Calculated properties

DFT-HSE06 gives HgCu2Bi [Pmmn] a density of electronic states g(E) within roughly 0.2 eV on either side of the Fermi level of 0.271 states/eV per atom. DFT-PBEsol gives Ga2AlBSb4 [P3m1, no. 156] ((0001)-plane biaxial strain: +2%, cell clamped out of plane) a density of electronic states g(E) within roughly 0.2 eV on either side of the Fermi level of 0.058 states/eV per atom, a strain energy of 8.692 meV/atom and a half-trace of the in-plane stress tensor (compression negative) of 2.559 GPa. DFT-HSE06 predicts that Ti2MoS5Se [P3m1, no. 156] has a density of electronic states g(E) within roughly 0.2 eV on either side of the Fermi level of 0.191 states/eV per atom. DFT-PBEsol predicts that aluminum monotelluride [Fm-3m, no. 225] (-0.75% axial strain in the [001] direction) has a density of electronic states g(E) within roughly 0.2 eV on either side of the Fermi level of 0.435 states/eV per atom, an average Fermi velocity of 10.01 10⁵ m/s, a strain energy of 0.425 meV/atom and a uniaxial stress (tension positive) of -0.783 GPa. DFT-HSE06 predicts that hcp silver [P63/mmc, no. 194] (+1.5% [11-20]/[0001] shear strain) has a density of electronic states g(E) within roughly 0.2 eV on either side of the Fermi level of 0.251 states/eV per atom, an average Fermi velocity of 14.53 10⁵ m/s, a strain energy of 0.057 meV/atom and a shear stress of 0.231 GPa. DFT-HSE06 gives Sc2CuPdAl2 [C2/m] a density of electronic states g(E) within roughly 0.2 eV on either side of the Fermi level of 0.483 states/eV per atom. MS2 predicts that Ta3W2Mo [P3m1, no. 156] has a density of electronic states g(E) within roughly 0.2 eV on either side of the Fermi level of 0.764 states/eV per atom. mBEEF predicts that Sc2PSe [P4/mmm] (on the lattice of Sc2AsSe) has a density of electronic states g(E) within roughly 0.2 eV on either side of the Fermi level of 0.408 states/eV per atom and an average Fermi velocity of 6.115 10⁵ m/s. DFT-r2SCAN predicts that PbSnAs2 [I-42d, no. 122] (constrained to the CdSnAs2 lattice) has a density of electronic states g(E) within roughly 0.2 eV on either side of the Fermi level of 0.284 states/eV per atom. DFT-PBEsol gives ScIrCoGa [F-43m, no. 216] a density of electronic states g(E) within roughly 0.2 eV on either side of the Fermi level of 0.267 states/eV per atom, an average Fermi velocity of 3.172 10⁵ m/s, a G_Hill of 87.23 GPa, a Young's modulus (Voigt–Reuss–Hill average) of 226.7 GPa, a stiffness matrix element C11 of 281.1 GPa and a stiffness matrix element C12 of 142.0 GPa. DFT (LDA) predicts that TaIr2Ni [P4/mmm] has a density of electronic states g(E) within roughly 0.2 eV on either side of the Fermi level of 0.776 states/eV per atom and an average Fermi velocity of 3.020 10⁵ m/s. DFT-PBEsol predicts that bcc indium has a density of electronic states g(E) within roughly 0.2 eV on either side of the Fermi level of 0.457 states/eV per atom, an average Fermi velocity of 15.30 10⁵ m/s, an unscreened plasma energy averaged over polarisation directions of 10.68 eV and a direction-averaged resistivity scaling figure of merit (ρ_0λ) of 6.776 10⁻¹⁶ Ω m². Measurements on In (I4/mmm) find a plasma energy of 10.9 eV (unrestricted Drude plus two-Lorentz fit). DFT (LDA) predicts that L12 Ni3Fe [Pm-3m, no. 221] has a density of electronic states g(E) within roughly 0.2 eV on either side of the Fermi level of 0.835 states/eV per atom, an average Fermi velocity of 2.891 10⁵ m/s, a spin polarization near E_F of -61.67 % and a largest atomic spin magnetic moment of 2.713 μ_B. As measured, Ni3Fe (Pm-3m) has an ordered moment of 2.97 μB (for Fe, neutron diffraction). PBEsol+SOC gives Mn2InGe [P4/mmm] a density of electronic states g(E) within roughly 0.2 eV on either side of the Fermi level of 0.604 states/eV per atom, a largest atomic spin magnetic moment of 1.947 μ_B and a max. abs. orbital moment on a single atom of 0.023 μ_B. r2SCAN+SOC predicts that La2PdSi3 [Pmm2, no. 25] (under biaxial strain of +1% in the (001) plane) has a density of electronic states g(E) within roughly 0.2 eV on either side of the Fermi level of 0.384 states/eV per atom. DFT-r2SCAN predicts that Pt7Sn [Fm-3m, no. 225] has a density of electronic states g(E) within roughly 0.2 eV on either side of the Fermi level of 1.065 states/eV per atom. BEEF-vdW gives Zr2CN [P63/mmc, no. 194] a density of electronic states g(E) within roughly 0.2 eV on either side of the Fermi level of 0.374 states/eV per atom. DFT-HSE06 gives SrLaAu2P2 [P-3m1, no. 164] (-1.2% axial strain in the [11-20] direction) a density of electronic states g(E) within roughly 0.2 eV on either side of the Fermi level of 0.300 states/eV per atom, a strain energy of 1.498 meV/atom and a uniaxial stress (tension positive) of -1.708 GPa. DFT-HSE06 predicts that Cd2ScZn [F-43m] has a density of electronic states g(E) within roughly 0.2 eV on either side of the Fermi level of 0.302 states/eV per atom and an average Fermi velocity of 8.439 10⁵ m/s. HSEsol predicts that WPd2 [Immm, no. 71] ((001)-plane biaxial strain: +3%, cell clamped out of plane) has a density of electronic states g(E) within roughly 0.2 eV on either side of the Fermi level of 0.430 states/eV per atom, an average Fermi velocity of 6.603 10⁵ m/s, a strain energy of 50.58 meV/atom and a half-trace of the in-plane stress tensor (compression negative) of 17.32 GPa. mBEEF predicts that TaTiB4 [P6/mmm, no. 191] has a density of electronic states g(E) within roughly 0.2 eV on either side of the Fermi level of 0.226 states/eV per atom. LAK predicts that A15 Ta3Au (under uniaxial strain of +1% in the [001] direction, other dimensions fixed) has a density of electronic states g(E) within roughly 0.2 eV on either side of the Fermi level of 1.233 states/eV per atom. DFT-HSE06 predicts that PbSi4C [Imm2, no. 44] has a density of electronic states g(E) within roughly 0.2 eV on either side of the Fermi level of 0.228 states/eV per atom. DFT-r2SCAN gives RuCu2Ti [F-43m] a density of electronic states g(E) within roughly 0.2 eV on either side of the Fermi level of 0.296 states/eV per atom and an average Fermi velocity of 3.841 10⁵ m/s.